First-principles data

rev-vdW-DF2 gives Zr3S3SeTe2 (space group P31m, no. 157) a mean atomic volume of 25.9 Å^3/atom.
DFT-HSE06 gives thortveitite (Sc2Si2O7) (space group C2/m, no. 12) a mean atomic volume of 11.5 Å^3/atom. In the lab, it shows a volume of 11.47 Å³/atom (diffraction).
PET-MAD-S 1.6 (machine-learned potential) predicts that CSn3 (space group P3m1, no. 156) has a mean atomic volume of 23.2 Å^3/atom.
DFT-PBEsol predicts that Ag2CdPbS2Se2 (space group Fmm2, no. 42) has a mean atomic volume of 26.1 Å^3/atom.